Calculated properties

According to hybrid DFT (HSE06), Sr2Mn2Sb2O [P63/mmc] has a theoretical minimum direct band gap of 1.75 eV.
According to hybrid DFT (HSE06), CsAsF₄ [P2₁] has a theoretical minimum direct band gap of 6.21 eV.
According to hybrid DFT (HSE06), In₅P₃S₃ [Pmm2] has a theoretical minimum direct band gap of 1.73 eV.
At the r2SCANh level, BaSc₂(SO₃)₄ [P1̄] shows a theoretical minimum direct band gap of 5.01 eV, a calculated density of 3.22 g/cc and an energy relative to competing phases of 108 meV per atom.
In the lab, MgWO4 (P2/c) shows a band gap of 4.06 eV (wolframite, direct, optical absorption) and a density of 6.89 g/cm³. At the r2SCANh level, wolframite-type MgWO₄ shows a theoretical minimum direct band gap of 4.77 eV, a theoretical energy gap including spin-orbit interaction of 4.69 eV, a calculated density of 6.95 g/cc and an energy relative to competing phases of -101 meV per atom.
In the lab, AgGa0.5In0.5Te2 (alloy, I-42d) shows a band gap of 1.12 eV (film, 295 K, optical absorption edge). At the hybrid DFT (HSE06) level, Ag₂InGaTe₄ [I4̄] shows a theoretical minimum direct band gap of 1.12 eV.
At the hybrid DFT (HSE06) level, Sn₂GeO₆ [P4₂/mnm] shows a theoretical minimum direct band gap of 2.94 eV.
According to HSEsol, In₄GeSe₈ [R3m] has a theoretical minimum direct band gap of 0.21 eV, a theoretical energy gap including spin-orbit interaction of 0.06 eV, a calculated density of 5.77 g/cc and an energy relative to competing phases of 68 meV per atom.
According to hybrid DFT (HSE06), KInO [C2/m] has a theoretical minimum direct band gap of 1.43 eV.
At the hybrid DFT (HSE06) level, TiGeO₄ [Cmmm] shows a theoretical minimum direct band gap of 2.90 eV.
According to hybrid DFT (HSE06), SrZrGeO₅ [C2/c] has a theoretical minimum direct band gap of 5.49 eV and a theoretical energy gap including spin-orbit interaction of 5.49 eV.
At the HSE06+D3 level, Sb₂Te₂S [R3̄m] shows a theoretical minimum direct band gap of 0.14 eV, a theoretical energy gap including spin-orbit interaction of 0.26 eV, a calculated density of 6.40 g/cc and an energy relative to competing phases of 3 meV per atom.